DFT results

AlB₅As₆ (Amm2) was studied in LDA, where its density of states within about 0.4 eV of the Fermi energy equals 0.061 states/eV per atom.
A sheet of ZrAsBr (-1.2% uniaxial strain in its plane, at right angles to a shortest lattice vector) was studied in GLLB-SC, where its computed direct band gap equals 2.726 eV.
Within PBE, Cd₄ZnSe₄Te (R3m) is found to have a bulk modulus B of 44 GPa.
Within PBEsol, the tantalum germanide TaGe (I-4m2) is found to have a volume per atom of 17.5 Å³/atom.
the lithium nickel aluminum oxide Li₂NiAlO₄ (C2/m) (+3% (001) biaxial strain) was studied in PBEsol, where its volume per atom equals 8.5 Å³/atom.
the tantalum niobium vanadium oxide TaNb₂VO₁₀ (P-4) was studied in PBEsol, where its length of lattice vector a equals 6.841 Å, its c-axis lattice parameter equals 4.053 Å, its ρ_calc equals 5.057 g/cm³, its mean nearest-neighbour (NN) spacing equals 1.776 Å, its shortest center-to-vertex distance in the V coordination polyhedron equals 1.719 Å and its first-shell V bond distance (max.) equals 1.719 Å.
the zirconium hydride ZrH₂ (Fm-3m) (lattice fixed to that of TiH₂) was studied in SevenNet-l3i5 (machine-learned potential), where its c11 equals 426.1 GPa, its c12 equals 490.1 GPa and its c44 equals 48.36 GPa.
Mo₃Mn₃IrPt intermetallic (Pm) was studied in PBE, where its volume per atom equals 13.8 Å³/atom.
A 2D slab of Pb₂Sn₂I₇Br (+4% equibiaxial in-plane strain) was studied in PBE, where its computed bandgap equals 1.93 eV.
BaCaPI (Pmm2) was studied in PBEsol+D3(BJ) (remark: doubtful), where its direction-averaged hole mass mh (harmonic mean) equals 1.092 mₑ.
Within r²SCAN+rVV10, the titanium tungsten molybdenum telluride Ti₂WMoTe₈ (P-6m2) (remark: doubtful: it includes the strain energy of another functional's geometry) is found to have an E_f of -0.43 eV/atom.
fluorite-type PtIn₂ (+2% (001) biaxial strain) was studied in PET-OMat-S (machine-learned potential), where its elastic strain energy equals 5.102 meV per atom and its average in-plane normal stress (+ tensile, − compressive) equals 1.832 GPa.
Ga₆P₂AsSb₃ (Pm) (-1.6% (001) biaxial strain) was studied in PBEsol, where its volume per atom equals 24.0 Å³/atom.
Ga₃Al₃N₂P₄ (Cm) (+0.8% (010) biaxial strain) was studied in SevenNet-0+D3(BJ) (machine-learned potential), where its elastic strain energy equals 0.914 meV per atom and its average in-plane normal stress (+ tensile, − compressive) equals 1.067 GPa.
CoCuAl₂ intermetallic (P-6m2) was studied in rSCAN, where its computed bandgap equals 0.00 eV.
ordered Ge₀.₇₅Si₀.₂₅ (R-3m) (+1% (0001) biaxial strain) was studied in PBEsol (remark: doubtful: the gap is so narrow that the bands may be crossed or inverted), where its computed direct band gap equals 0.048 eV.
the cadmium aluminum indium oxide Cd₂AlIn₃O₈ (R-3m) was studied in LDA, where its computed direct band gap equals 0.895 eV.
Within r2SCAN, SnSi₃C₂Ge₂ (Pm) (strained +1.2% in shear between [001] and [010]) is found to have an elastic strain energy of 0.480 meV per atom and a shearing stress of 0.802 GPa.
Pt₆SiGe₂ (P-6) was studied in TPSS, where its density of states within about 0.2 eV of the Fermi energy equals 0.212 states/eV per atom.
SiGe (P-6m2) (+0.8% uniaxial strain along [11-20]) was studied in PET-OMat-S (machine-learned potential), where its lowest ω_opt(Γ) (< 0 if imaginary) equals 51.32 cm⁻¹.
Within LAK, Pt (Fm-3m) (-1.2% biaxial strain in the (111) plane) is found to have a volume per atom of 16.0 Å³/atom. In the lab, unstrained Pt (Fm-3m) shows a volume of 15.08 Å³/atom (diffraction).
antiperovskite Fe₃NiN (uniaxial strain ∥ [110]: -1.5%) was studied in BLYP (remark: doubtful: it includes the strain energy of another functional's geometry), where its elastic strain energy equals 7.781 meV per atom.
PdO2 (P42/mnm) was studied in PBEsol, where its length of lattice vector a equals 4.510 Å, its c-axis lattice parameter equals 3.165 Å, its ρ_calc equals 7.140 g/cm³ and its mean nearest-neighbour (NN) spacing equals 1.968 Å. In experiments on it, a = 4.483, c = 3.101 Å (rutile) and the density is 7.44 g/cm³ (rutile, powder, pycnometric).
Within PBE, ordered Mg₀.₈₇₅Zn₀.₁₂₅O (P2/m) is found to have a shortest center-to-vertex distance in the O coordination polyhedron of 2.109 Å and a first-shell O bond distance (max.) of 2.161 Å.
ScAlO3 (R3c) (at 6 GPa) was studied in PBEsol (remark: without LO-TO splitting), where its highest phonon wavenumber at q = 0 (without LO–TO splitting) equals 735 cm⁻¹.
Within LDA, Pt4GeSi3 (P21/m) is found to have a density of states within about 0.4 eV of the Fermi energy of 0.259 states/eV per atom.
the zirconium sulfide ZrS₂ (Fm-3m) was studied in PBEsol (remark: doubtful), where its density of states within about 0.2 eV of the Fermi energy equals 0.199 states/eV per atom.
Within HSE06@PBE, ordered Ge₂.₅Si₀.₅N₄ (R-3m) (+1.5% (0001) biaxial strain) is found to have a computed bandgap of 3.00 eV.
A 2D slab of TaNbS₂Se₂ was studied in PBEsol, where its work function equals 5.02 eV.
Within revPBE, SiPt (I-4m2) is found to have a density of states within about 0.2 eV of the Fermi energy of 0.462 states/eV per atom.
Within LAK, ScGaN2 (P3m1) (on the lattice of ScAlN2) is found to have a computed direct band gap of 3.223 eV.
Within r2SCAN, TaVCN (Pmm2) (uniaxial strain ∥ [100]: +0.75%) is found to have a length of lattice vector a of 2.788 Å, a length of lattice vector b of 2.906 Å, a c-axis lattice parameter of 9.949 Å, a ρ_calc of 10.63 g/cm³, a mean nearest-neighbour (NN) spacing of 2.153 Å and a shortest center-to-vertex distance in the Ta coordination polyhedron of 2.186 Å.